Calculated properties

Crystal & Symmetry & System & Method & Average volume per atom [Å^3/atom] & lab value \\
\hline
cubic CrO$_2$ & Pa-3, no. 205 & - & HSE & 8.8 & CrO2 (P42/mnm): volume = 9.50 Å³/atom (diffraction) \\
InAlGa2P4 & Amm2 & - & GFN1-xTB (tight binding) & 22.9 & - \\
LiNbO3-type ZnSnO$_3$ & - & - & PBEsol+U & 11.3 & - \\
monoclinic ScVO$_4$ & C2/m, no. 12 & - & r²SCAN & 12.7 & ScVO4 (I41/amd): volume = 11.79 Å³/atom (296 K, diffraction) \\
TiNi2Sn & Fm-3m & - & optB88-vdW & 14.3 & volume = 14.11 Å³/atom (diffraction) \\
cubic Sr$_6$ZrO$_8$ & Fm-3m, no. 225 & - & rigid-ion Morse (force field) & 17.7 & - \\
BaCuSb & P-6m2 & - & vdW-DF2 & 32.3 & - \\
tetragonal AuLiCuPSe$_4$ & I-4, no. 82 & uniaxial [001] strain of +1.5% & r²SCAN+SOC & 22.3 & - \\
cubic Ca$_3$InO & Pm-3m, no. 221 & P = 6 GPa & rMS-RPBEl & 21.8 & - \\
orthorhombic ordered Ga$_{0.75}$Al$_{0.25}$P$_{0.25}$As$_{0.75}$ & Pmm2, no. 25 & - & PET-MAD-S 1.6 (machine-learned potential) & 22.2 & - \\
HgZn3Se2Te2 & P3m1 & +1.5% uniaxial strain along [11-20] & N12 & 27.2 & - \\
monoclinic ordered Ga$_{0.6}$Al$_{0.4}$As$_{0.8}$Sb$_{0.2}$ & Cm, no. 8 & - & GGA-PBEsol & 23.9 & - \\
tetragonal LaNb$_2$Al$_4$ & I4/mmm, no. 139 & - & optB88-vdW & 19.6 & - \\
tetragonal ordered Sc$_4$ZrZn$_{0.5}$Hg$_{0.5}$ & I4/mmm, no. 139 & - & r²SCAN & 23.1 & - \\
Rh2CuAl & Fm-3m & - & GGA-PBEsol & 12.8 & - \\
PbFeO3 & Pm-3m & - & MACE-MPA-0 (machine-learned potential) & 12.4 & - \\
cubic ordered Sc$_{0.75}$Al$_{0.25}$N & Pm-3m, no. 221 & P = 15 GPa & SOGGA11 & 10.1 & - \\
fluorite-type SnO2 & Fm-3m & - & GGA-PBEsol & 11.0 & SnO2 (P42/mnm): volume = 11.92 Å³/atom (diffraction) \\
ZrVSi & P4/nmm & - & r²SCAN & 16.3 & volume = 16.41 Å³/atom (diffraction) \\
orthorhombic ordered Sn$_{0.5}$Ge$_{0.2}$Si$_{0.3}$ & Imm2, no. 44 & (100) plane strained biaxially by -2.4% & GGA-PBEsol & 26.8 & - \\
monoclinic BaSr$_4$N$_2$S$_2$ & C2/m, no. 12 & - & PBEsol0 & 25.2 & - \\
cinnabar-phase CdTe & - & - & Stillinger-Weber (force field) & 32.5 & CdTe (F-43m): volume = 34.01 Å³/atom (diffraction) \\
rhombohedral W$_2$TaVC$_4$ & R-3m, no. 166 & - & SG4 & 10.1 & - \\
hexagonal ordered Zn$_{0.75}$Mg$_{0.25}$ & P6$_3$/mmc, no. 194 & - & r²SCAN & 15.6 & - \\